Simulation summary

PET-OMat-S (machine-learned potential) run on CaLaIr₄AsP₃ (Imm2) finished: E_f = -0.8 eV/atom
PET-OMat-S (machine-learned potential) run on Pd6Cu2Ge (C2/m) (remark: without LO-TO splitting) finished: highest Γ-point phonon frequency = 220 cm⁻¹
MS-B86bl run on ZrS₂ (Fd3̄m), (0 0 1)-oriented surface, 7.7 Å film finished: IP = 5.7 eV; vs measured: ZrS2 (P-3m1): ionisation energy 6.9 eV (single crystal, (001) face, photoemission threshold)
PBEsol+U run on CuMoO₄-III (P1̄), Sb replacing Cu (Sb_Cu), 1 in 4 (remark: not the ground state) finished: total magnetic moment per cell = 0.000 μ_B, maximum atom-resolved spin moment = 0.000 μ_B
optB88-vdW run on LaAuSi (P6₃mc) finished: density of electronic states g(E) within roughly 0.4 eV on either side of the Fermi level = 0.550 states/eV per atom
DFT (r2SCAN) run on Pb₂Mg₂As₂O₈ClF (C2) (remark: doubtful: the cell and its end members may not have kept one structure) finished: E_mix (ref. PbMgAsO₄F and PbMgAsO₄Cl, both C2/c) = 10.61 meV per atom
DFT (r2SCAN) run on ordered Cd₀.₇₅Zn₀.₂₅S (P4̄m2) finished: length of lattice vector a = 4.049 angstrom, lattice parameter c = 11.62 angstrom
HISS run on Ag₈Al (I4/mmm), (0 0 1)-oriented surface, 8.1 Å film finished: WF = 4.2 eV
GAM run on Tl₂PtCl₅Br (I4mm), neutral vacant Br site (Va_Br), 36-atom cell, from the pure elements (remark: doubtful: it includes the strain energy of another functional's geometry) finished: energy of formation = 0.9 eV
r²SCAN+D3(BJ)-ATM run on Zr2TiAl (Fm-3m) finished: density of electronic states g(E) within roughly 0.2 eV on either side of the Fermi level = 0.731 states/eV per atom, mean magnitude of the group velocity on the Fermi surface = 3.118 10⁵ m/s, spin polarisation of the electronic states near the Fermi level = -30.22 %, maximum atom-resolved spin moment = 1.768 μ_B
hybrid DFT (HSE06) run on ScNi4As2 (P42/mnm), (001) surface, 7.4 Å film finished: calculated VBM–CBM gap = 0.0 eV
DFT (r2SCAN) run on TiMnIrSn (F4̄3m), (1 1 0)-oriented surface, 6.5 Å film (remark: doubtful) finished: calculated VBM–CBM gap = 0.0 eV
hybrid DFT (HSE06) run on MgYCu₄ (F4̄3m) finished: calculated VBM–CBM gap = 0.0 eV
mBEEF run on FrRbSb₃ (Fmmm), neutral vacant Rb site (Va_Rb), 30-atom cell, from the pure elements finished: energy of formation = 2.1 eV
rVV10 run on Hg₃In₂GaTe₃I₃ (P31m) finished: effective mass of electrons = 0.13 m_0
SevenNet-0 (machine-learned potential) run on Ga₂Al₂N₃P (R3m), Sc replacing Al (Sc_Al) (3-fold site), 1 in 8 finished: substitution energy = -1.1 eV
r²SCAN+rVV10 run on 4H-SnS₂, Li replacing Sn (Li_Sn), 1 in 8 finished: total magnetic moment per cell = 3 μ_B, maximum atom-resolved spin moment = 0.392 μ_B
r²SCAN+SOC run on LaMo₁₁Ir₄ (P1), middle pair (remark: doubtful: it includes the strain energy of another functional's geometry) finished: pair interaction energy (negative = attractive) = -1.353 eV
DFT (r2SCAN) run on VIr₂Al₈ (Immm) finished: volume per atom = 15 Å^3/atom
HISS run on low cristobalite (SiO₂), Pd replacing Si (Pd_Si), 1 in 8 finished: calculated HOMO-LUMO energy gap ΔEHL = 2.217 eV, total magnetic moment per cell = 2 μ_B, maximum atom-resolved spin moment = 0.749 μ_B
rev-vdW-DF2 run on Sc5ZrAu4 (P4/mmm), Zn substituting for Au (site 2 of 2), 1 in 16 finished: density of electronic states g(E) within roughly 0.4 eV on either side of the Fermi level = 0.951 states/eV per atom
DFT (r2SCAN) run on MgSc₅Cu₄Ni₂ (Cm) finished: theoretical density = 5.284 g/cm³, mean nearest-neighbour distance = 2.709 angstrom, length of lattice vector a = 14.90 angstrom, unit-cell parameter b = 4.517 angstrom, lattice parameter c = 6.396 angstrom, lattice angle β of the conventional cell = 115.0 °
hybrid DFT (HSE06) run on SrPb₃Ti₄O₁₂ (Amm2), Sb replacing Pb (Sb_Pb) (site 1 of 3), 1 in 6 (remark: doubtful: the k-mesh, or the interpolation on it, may be too coarse) finished: calculated largest eigenvalue gap in the neighborhood of the Fermi level = 3.057 eV, total magnetic moment per cell = 0.003 μ_B, maximum atom-resolved spin moment = 0.001 μ_B
hybrid DFT (HSE06) run on YBiO₃ (R3̄), (0001)-oriented surface, 14.8 Å film finished: calculated min. direct gap = 3.779 eV; vs measured: YBiO3 (defective fluorite-type cubic, Fm-3m): smallest direct gap 3.6 eV (film, spectroscopic ellipsometry and optical transmission)